Simulation summary

* La2NiIrZn4 (space group Amm2): r²SCAN volume 19 A^3/atom
* MnHf2S4 (space group C2/m): r²SCAN ΔEf -1.6 eV/atom
* Ru4H3BC12O12 (space group Cm): r2SCAN+rVV10 volume 14 A^3/atom; vs observed: volume = 15.27 Å³/atom (diffraction)
* CsMg2In2Cl7 (space group R32): r2SCAN+rVV10 cesium electric field gradient (Vzz) -2.12 ×10²¹ V/m², asymmetry parameter of the electric field gradient at Cs 0.00, magnitude of the Cs quadrupole coupling constant 0.176 MHz, highest pure quadrupole resonance frequency of cesium 0.038 MHz, magnesium electric field gradient (Vzz) 1.17 ×10²¹ V/m², asymmetry parameter of the electric field gradient at Mg 0.00
* Li4PoO4 (space group Cmcm): r²SCAN effective hole mass parallel to a 1.1 m0, hole effective mass along the c axis 2.2 m0, b-axis hole effective mass 3.4 m0
* ScCrNbO6 (space group P-31c): HSE06 theoretical minimum direct band gap 2.22 eV
* AuSc2NpO8 (space group C2/m): r²SCAN scandium electric field gradient (Vzz) -3.09 ×10²¹ V/m², asymmetry parameter of the electric field gradient at Sc 0.44, magnitude of the Sc quadrupole coupling constant 16.4 MHz, highest pure quadrupole resonance frequency of scandium 3.45 MHz
* ScZrPt2 (space group Amm2): r²SCAN CIELAB lightness L* 75, a* value 0.00, CIELAB yellow-blue coordinate b* -3, chroma C* 3